First-principles data

compound & space group & theory & calculated band gap E$_g$ [eV] & measured \\
\hline
orthorhombic TlCdHfF$_7$ & Cmcm & PBE0 & 7.15 & - \\
trigonal palladium thiophosphate & P$\bar{3}$m1 & hybrid DFT (HSE06) & 2.60 & band gap 2.12 eV \\